Simulation summary

DFT-r2SCAN gives W substituting for Sc in NbScC₂ (space group P6₃/mmc, No. 194) (1-in-8 replacement) a cell length a of 3.194 Å, a c lattice constant of 10.49 Å, an average nearest-neighbor distance at the 6-coordinate dopant site of 2.190 Å and a ΔV/V (per-atom volumes) of -1.577 %. DFT-HSE06 predicts that Cu substituting for In in InNbO4 (space group P2/c) (12.5% Cu) has a cell length a of 4.810 Å, a lattice constant b of 5.760 Å, a c lattice constant of 5.120 Å, an average nearest-neighbor distance at the 6-coordinate dopant site of 2.032 Å and a ΔV/V (per-atom volumes) of -1.587 %. DFT-r2SCAN predicts that Fe substituting for Ni (next to 8 Cu and 4 Ni) in RhNi5Cu6 (space group P2/m) (1 in 10) has a cell length a of 4.395 Å, a lattice constant b of 5.018 Å, a c lattice constant of 6.179 Å, an average nearest-neighbor distance at the 12-coordinate dopant site of 2.518 Å and a ΔV/V (per-atom volumes) of 0.630 %. DFT-r2SCAN predicts that C14 Co₂Nb (space group P6₃/mmc, No. 194) has a cell length a of 4.794 Å and a c lattice constant of 7.895 Å. DFT-r2SCAN gives N substituting for O in zinc-blende BeO (1-in-27 replacement) a cell length a of 3.803 Å, an average nearest-neighbor distance at the 4-coordinate dopant site of 1.679 Å and a ΔV/V (per-atom volumes) of 0.593 %. r²SCAN+D3(BJ) predicts that Si substituting for As (site 2 of 2) in monoclinic As₂Se₃ (space group P2₁/c, No. 14) (1-in-16 replacement) has a cell length a of 4.254 Å, a lattice constant b of 10.09 Å, a c lattice constant of 12.78 Å, an average nearest-neighbor distance at the 3-coordinate dopant site of 2.289 Å and a ΔV/V (per-atom volumes) of -0.235 %. r²SCAN+rVV10 predicts that Sn substituting for Ge in Ge2As2Te5 (space group P-3m1) (12.5% Sn) has a cell length a of 4.127 Å, a c lattice constant of 16.96 Å, an average nearest-neighbor distance at the 6-coordinate dopant site of 3.039 Å and a ΔV/V (per-atom volumes) of 1.544 %. DFT-r2SCAN gives Sc3Ru2Ir (space group P4/mmm) a cell length a of 3.200 Å, a c lattice constant of 9.620 Å, a density of 8.920 g/cm3, a mean nearest-neighbour distance of 2.765 Å and a smallest interatomic separation of 2.757 Å. DFT-PBEsol predicts that Pt substituting for Co (next to 4 Co, 4 Fe and 4 Mn) in Ni₄Co₂Fe₃Mn₃ (space group P4mm, No. 99) (x_Pt = 12.5%) has a cell length a of 2.450 Å, a c lattice constant of 21.21 Å, an average nearest-neighbor distance at the 12-coordinate dopant site of 2.512 Å and a ΔV/V (per-atom volumes) of 1.286 %. DFT-PBEsol gives hexagonal NiS (with -1.5% equibiaxial strain applied parallel to (0001)) a cell length a of 3.355 Å and a c lattice constant of 5.154 Å. When unstrained NiS (NiAs type, P63/mmc) is measured, a = 3.439, c = 5.348 Å (form stable above 485 C). DFT-r2SCAN gives Ti substituting for Si in Zr₂Si (space group I4/mcm, No. 140) (1-in-8 replacement) a cell length a of 6.626 Å, a c lattice constant of 5.378 Å, an average nearest-neighbor distance at the 10-coordinate dopant site of 2.844 Å and a ΔV/V (per-atom volumes) of 1.411 %. DFT-r2SCAN gives SnGe3Si6 (space group Imm2) a cell length a of 3.967 Å, a lattice constant b of 3.967 Å and a c lattice constant of 28.14 Å. DFT-r2SCAN gives Ti substituting for Zr in V₂TaZrGe₂ (space group P4mm, No. 99) (1-in-4 replacement) a cell length a of 3.626 Å, a c lattice constant of 7.175 Å, an average nearest-neighbor distance at the 5-coordinate dopant site of 2.649 Å and a ΔV/V (per-atom volumes) of -1.398 %. DFT-r2SCAN gives a substitutional Be impurity in bcc Fe (space group Im3̄m, No. 229) (1-in-32 replacement) a cell length a of 2.852 Å, an average nearest-neighbor distance at the 8-coordinate dopant site of 2.434 Å and a ΔV/V (per-atom volumes) of -1.228 %. DFT-r2SCAN gives Ge substituting for Al in Al₂Ga₃Sb₅ (space group C2, No. 5) (1-in-8 replacement) a cell length a of 13.78 Å, a lattice constant b of 6.171 Å, a c lattice constant of 9.745 Å, an average nearest-neighbor distance at the 4-coordinate dopant site of 2.714 Å and a ΔV/V (per-atom volumes) of 0.728 %. DFT-r2SCAN predicts that Pd₄LaP₂ (space group P4₂/mnm, No. 136) has a cell length a of 7.903 Å and a c lattice constant of 3.752 Å. r²SCAN+rVV10 predicts that Si substituting for Sn in 4H-SnS2 (space group P63mc) (1 in 8) has a cell length a of 3.616 Å, a c lattice constant of 11.95 Å, an average nearest-neighbor distance at the 6-coordinate dopant site of 2.379 Å and a ΔV/V (per-atom volumes) of -2.393 %. DFT-HSE06 predicts that Au substituting for Al in Al₂MgO₄ (space group I4₁/amd, No. 141) (1-in-8 replacement) has a cell length a of 5.834 Å, a c lattice constant of 8.106 Å, an average nearest-neighbor distance at the 6-coordinate dopant site of 2.150 Å and a ΔV/V (per-atom volumes) of 4.555 %. DFT-r2SCAN predicts that γ-PbGe₄O₉ has a cell length a of 7.359 Å, a lattice constant b of 11.50 Å and a c lattice constant of 4.650 Å. As measured, PbGe4O9 (C2) has a = 7.328, b = 11.447 Å (diffraction structure determination, on the paper's own axes). DFT-r2SCAN gives Pt substituting for Sn in MnCo2Sn (space group Fm-3m) (1 in 8) a cell length a of 5.958 Å, an average nearest-neighbor distance at the 8-coordinate dopant site of 2.513 Å and a ΔV/V (per-atom volumes) of 0.394 %. DFT-PBEsol predicts that Ni substituting for Co (site 7 of 7) in Cu₃Co₇ (space group P3m1, No. 156) (x_Ni = 14.3%) has a cell length a of 2.466 Å, a c lattice constant of 20.27 Å, an average nearest-neighbor distance at the 12-coordinate dopant site of 2.454 Å and a ΔV/V (per-atom volumes) of 0.209 %. DFT-r2SCAN gives Cu₄PdTa (space group F4̄3m, No. 216) a cell length a of 6.745 Å. DFT-PBEsol gives Pt substituting for vanadium in zircon VGdO₄ (1-in-6 replacement) a cell length a of 7.189 Å, a c lattice constant of 6.396 Å, an average nearest-neighbor distance at the 4-coordinate dopant site of 1.874 Å and a ΔV/V (per-atom volumes) of 1.496 %. DFT-r2SCAN gives Sn₂GeSi₉ (space group P1, No. 1) a cell length a of 3.984 Å, a lattice constant b of 6.926 Å and a c lattice constant of 10.55 Å.